Simulation summary

rev-vdW-DF2 gives 1T-titanium diselenide (at a pressure of 3 GPa) a volume of 20 Å³ per atom. When TiSe2 (P-3m1) at ambient pressure is measured, the volume is 21.60 Å³/atom (diffraction).
PW91 predicts that TaRu3 [Pm-3m] has a volume of 15 Å³ per atom.